r2SCANh run on Rh2TiGa (Fm-3m) finished: calculated band gap = 0.00 eV
PBEsol run on SrPd2Al2 (I4/mmm) finished: calculated band gap = 0.00 eV
r2SCAN run on CsAg2VO4 (I-42m) finished: density = 5.76 g/cm^3, signed distance to the hull of all other phases (positive above) = 36 meV per atom, crystal binding energy relative to isolated atoms = 4.42 eV per atom
r2SCAN+rVV10 run on CsCuMnTe2 (I-4m2) finished: total magnetic moment per atom = 0.00 μB per atom
optB86b-vdW run on BiBr2F (Cmcm) finished: mean atomic volume = 28.0 Å³/atom
r2SCAN run on CsAgZrS3 (Cmcm) finished: density = 4.62 g/cm^3, signed distance to the hull of all other phases (positive above) = 37 meV per atom, crystal binding energy relative to isolated atoms = 4.38 eV per atom
r2SCAN run on CaBe2N2 (P-3m1) finished: density = 3.14 g/cm^3, signed distance to the hull of all other phases (positive above) = 93 meV per atom, crystal binding energy relative to isolated atoms = 5.03 eV per atom
r2SCAN run on Cs2AgLaF6 (Fm-3m) finished: calculated band gap = 3.63 eV
r2SCAN+rVV10 run on Ca5Pb3 (P63/mcm) finished: total magnetic moment per atom = 0.00 μB per atom
r2SCAN+D4 run on GaSe (P3m1) finished: density = 5.00 g/cm^3, signed distance to the hull of all other phases (positive above) = -90 meV per atom; vs measured: GaSe (hexagonal): density 5.03 g/cm³ (300 K)
r2SCAN run on LiPa7As4S12 (P1) finished: E_f = -1.55 eV per atom
r2SCAN+rVV10 run on CaPtSi (P213) finished: mean atomic volume = 21.1 Å³/atom
HSE06 run on Be2AlAsSe2 (Imm2) finished: calculated band gap = 2.42 eV
r2SCAN run on Ba2GeS3F2 (Pnma) finished: total magnetic moment per atom = 0.00 μB per atom
r2SCAN+rVV10 run on Na2Ba2UO2S4 (P-1) finished: E_f = -2.34 eV per atom
r2SCAN, of the electrons alone run on K2BeSe2 (Ibam) finished: optical birefringence = 0.134, refractive index = 1.948
r2SCAN+U run on orthorhombic perovskite FeTiO3 finished: mean atomic volume = 10.2 Å³/atom; vs measured: FeTiO3 (R-3): volume 10.53 Å³/atom (diffraction)
r2SCAN run on TlLaO2 (R3m) finished: density = 7.94 g/cm^3, crystal binding energy relative to isolated atoms = 5.36 eV per atom
r2SCAN run on SrSnO3 (R-3c) finished: mean atomic volume = 13.3 Å³/atom; vs measured: SrSnO3 (Pnma): volume 13.07 Å³/atom (diffraction)
G₀W₀@r2SCAN (with r2SCAN's spin-orbit coupling added) run on Tl4GeO4 (I-4) finished: calculated direct QP gap (G₀W₀+SOC) = 3.34 eV, calculated difference between the direct and fundamental band gaps (G0W0+SOC) = 0.06 eV
r2SCAN run on Cs2CuAuS4 (Amm2) finished: density = 3.69 g/cm^3, signed distance to the hull of all other phases (positive above) = 46 meV per atom, crystal binding energy relative to isolated atoms = 3.26 eV per atom
r2SCAN run on anatase TiO2 (I41/amd) finished: m_e* = 0.66 m₀; vs measured: electron mass 1 m_e (anatase, smallest effective mass, slightly oxygen-deficient)
r2SCAN run on La3Ga (Pm-3m) finished: E_f = -0.31 eV per atom
r2SCAN+rVV10 run on Si3AsP2Cl3 (P31m) finished: calculated band gap = 2.46 eV